Computed values

PET-MAD-S 1.6 (machine-learned potential) predicts that Ag₂V₃S₆Te (P6̄2m, #189) has a heat of formation of -0.9 eV/atom. DFT-LDA predicts that Al3B5N8 (Pmm2) (remark: doubtful: it includes the strain energy of another functional's geometry) has a heat of formation of -1.3 eV/atom. SevenNet-0 (machine-learned potential) gives NiIn3 (P63/mmc) (remark: doubtful: it relaxed to a cell whose proportions differ from the given one's by over 8%) a heat of formation of 0.0 eV/atom. DFT (PBEsol) predicts that In₅AlN₆ (Cm, #8) (uniaxial strain ∥ [100]: +2.25%, transverse dimensions constant) has a strain-induced change in total energy of 4.984 meV per atom and a longitudinal stress in uniaxial tension (+) or compression (−) of 5.035 GPa. rev-vdW-DF2 gives VSnZrSe₆ (P3m1, #156) a net spin moment of 0.1 μB per atom. PET-OMat-S (machine-learned potential) predicts that GeBiSbTe₄ (I4̄m2, #119) (remark: without LO-TO splitting) has a highest Γ-point phonon frequency of 108 cm⁻¹. DFT (PBE) gives matlockite (PbFCl) ((001)-plane biaxial strain: -1.5%) a unit-cell parameter a of 4.081 angstrom, a length of lattice vector c of 7.539 angstrom, a calculated density of 6.920 g/cm3, an average distance from each atom to its closest neighbor of 2.735 angstrom, a shortest center-to-vertex distance in the F coordination polyhedron of 2.556 angstrom and a maximum first-shell bond length around fluorine of 2.556 angstrom. Experiment gives unstrained PbFCl (P4/nmm) a density of 7.11 g/cm³ (single crystal). Experiment gives unstrained PbFCl (matlockite, P4/nmm) a = 4.09, c = 7.21 Å. DFT (r2SCAN) predicts that AlPb₂TaO₆ (Pmm2, #25) (in the unit cell of ScPb₂TaO₆) has an average electron effective mass of 0.77 m0. PBEsol+SOC gives TiAg (P4/nmm, #129) (in the unit cell of TiCu) a density of states N(E) averaged over approximately E_F ± 0.2 eV of 0.505 states/eV per atom. PBE+U gives Li4V3Zn3O12 (F222) a heat of formation of -2.1 eV/atom. DFT (PBE) gives CoNiGeSi (P2₁/m, #11) (+2.25% axial strain in the [001] direction) a unit-cell parameter a of 5.242 angstrom, a lattice parameter b of 3.250 angstrom, a length of lattice vector c of 6.056 angstrom, a calculated density of 7.029 g/cm3, an average distance from each atom to its closest neighbor of 2.312 angstrom and a shortest center-to-vertex distance in the Si coordination polyhedron of 2.265 angstrom. DFT (PBEsol) gives In2AlAs2Sb (Imm2) (+1.2% biaxial strain in the (010) plane) a volume per atom of 29 A^3/atom. DFT (PBEsol) gives an isolated sheet of CuF₂ (in the unit cell of AgF₂) a net spin moment of 0.3 μB per atom. DFT (r2SCAN) predicts that La₄MnO₇ (P6₃mc, #186) has a maximum site-projected spin moment of 4.380 μB. SCAN predicts that rocksalt CdSe (+2.4% axial strain in the [111] direction) has a volume per atom of 23 A^3/atom. When unstrained CdSe (P63mc) is measured, the volume is 28.05 Å³/atom (diffraction). DFT-LDA predicts that InB2As3 (P-6m2) (at 4 GPa) has a computed energy band gap of 0.0 eV. DFT (r2SCAN) gives Fe2CoAl (P4/mmm) a density of states N(E) averaged over approximately E_F ± 0.2 eV of 0.813 states/eV per atom, an avg. Fermi velocity v_F of 2.897 10⁵ m/s, a spin polarization around the Fermi energy of -64.12 % and a maximum site-projected spin moment of 2.441 μB. DFT (PBEsol) gives Co2Cu (P-3m1) (-2% biaxial strain in the (0001) plane) (remark: doubtful) a strain-induced change in total energy of 13.42 meV per atom. PET-MAD-S 1.6 (machine-learned potential) gives YSc₄N₅ (I4/m, #87) ((110)-plane biaxial strain: -1%) a strain-induced change in total energy of 3.412 meV per atom and a direction-averaged in-plane stress σ_ip (positive for tension) of -4.556 GPa. TPSS gives HfVO4 (P-421m) (no spin) (remark: doubtful: it includes the strain energy of another functional's geometry) a relative energy vs. FM start of 221.7 meV per V atom. TPSS gives Au an elastic stiffness coefficient c44 of 40.73 GPa, a Poisson's ratio (Voigt–Reuss–Hill average) of 0.428, a polycrystalline longitudinal sound velocity of 3.371 km s⁻¹, a v_t (polycrystal) of 1.196 km s⁻¹ and an elastic-constant Debye temperature T_D of 156.0 K. In experiments on Au (Fm-3m), the C44 is 42 GPa (fcc, 298 K), the Poisson's ratio is 0.422 (cast), the longitudinal speed of sound is 3240 m/s, or 3.24 km/s (293 K, hard-drawn), the transverse speed of sound is 1200 m/s (293 K, hard-drawn) and the Debye temperature is 164 K (calorimetric, from T-cubed law below 20 K). DFT (PBE) predicts that 2H-AgInO2 (P63/mmc) (-3% biaxial strain in the (0001) plane) has a unit-cell parameter a of 3.239 angstrom, a length of lattice vector c of 12.93 angstrom, a calculated density of 7.198 g/cm3, an average distance from each atom to its closest neighbor of 2.122 angstrom, a shortest center-to-vertex distance in the O coordination polyhedron of 2.101 angstrom and a maximum first-shell bond length around oxygen of 2.186 angstrom. DFT (PBEsol) gives Sr₂CoVO₆ (P4/mmm, #123) (under 4 GPa pressure) (remark: doubtful) a net spin moment of 0.2 μB per atom. DFT (PBEsol) predicts that Co₄BC (I422, #97) has a calculated density of 8.669 g/cm3, an average distance from each atom to its closest neighbor of 2.081 angstrom, a unit-cell parameter a of 4.823 angstrom, a length of lattice vector c of 4.258 angstrom and an average Co-site bond length (4 nearest neighbors) of 2.081 angstrom.